tetragonal PbF4 (lead tetrafluoride) [I4/mmm, #139], at 8 GPa | PBE+D3(BJ) | lattice constant a: 4.234 Å | lattice constant c: 7.173 Å | density: 7.316 g/cm³ | mean distance to the nearest neighbour: 2.031 Å | shortest distance from F to its first shell of neighbours: 1.975 Å | longest distance from F to its first shell of neighbours: 2.117 Å [experiment: PbF4 (I4/mmm) at ambient pressure: a = 4.254 Å (powder, Guinier-de Wolff X-ray diffraction), density = 6.7 g/cm³]
rhombohedral ordered Ge0.5Si2.5N4 [R-3m, #166], -1.5% biaxial strain in the (0001) plane | DFT (PBEsol) | lattice constant a: 5.445 Å | lattice constant c: 13.66 Å | density: 4.617 g/cm³ | mean distance to the nearest neighbour: 1.800 Å | shortest distance from Si to its first shell of neighbours: 1.757 Å | longest distance from Si to its first shell of neighbours: 1.892 Å